Computed values

At the PBEsol with the coupling to phonons level, CsCl-type RuSc shows a Sommerfeld constant γ of 5.60 mJ/(mol K²).

At the HSE06+D3 level, CdS (P3m1) shows an average volume per atom of 24.0 Å^3/atom. Experiment gives CdS (F-43m) a volume of 24.81 Å³/atom (diffraction).

At the r²SCAN+rVV10 level, shandite-type Pb2Ni3Se2 (R-3m) (remark: the magnetic order is undecided) shows a magnetic moment per atom of 0.05 μ_B/atom.

At the r²SCAN level, TaCuO3 (R-3c) shows a volumetric mass density of 8.83 g cm⁻³, a formation energy with respect to competing phases of 82 meV per atom and a cohesive energy of the solid of 6.31 eV atom⁻¹.

According to r²SCAN, ZrBaN2 (P4/nmm) has an energy separation to the next band at the valence band maximum of 0.00 eV, a minimum interband spacing to the next-higher band over near-edge electron states of 0.34 eV, a minimum splitting between the top two valence bands near the VBM of 0.00 eV, a magnitude of the exchange splitting of the conduction band edge of 0.00 eV and an absolute VBM offset between spin channels of 0.00 eV.

According to r²SCAN+rVV10, Tl4ZrS4 (P-1) has a volumetric mass density of 7.26 g cm⁻³, a formation energy with respect to competing phases of -23 meV per atom and a cohesive energy of the solid of 4.03 eV atom⁻¹.

At the r²SCAN+rVV10 level, Ru2KP2 (I4/mmm) shows an average volume per atom of 19.7 Å^3/atom.

At the Boltzmann equation in PET-MAD, on a structure that the potential relaxed and DFT didn't level, BiSrKO3 (P63) (temperature: 300) shows an average κL at 300 K (MLIP, BTE) of 1.60 W/m-K, a maximum directional lattice thermal conductivity κ_lat at T = 300 K (BTE with MLIP force constants) of 1.86 W/m-K, a phonon thermal conductivity κph in the direction where it is lowest, from the Boltzmann equation with an ML potential at 300 K of 1.47 W/m-K, a ratio of maximum to minimum directional lattice thermal conductivity at 300 K from the Boltzmann transport equation with a machine learning interatomic potential of 1.26, a Tr(κL)/3 of the isotope-pure crystal at 300 K from the phonon Boltzmann equation with an ML interatomic potential of 1.61 W/m-K and a mean ratio of phonon linewidth to phonon frequency at 300 K from the Boltzmann equation with MLIP force constants of 4.8 %.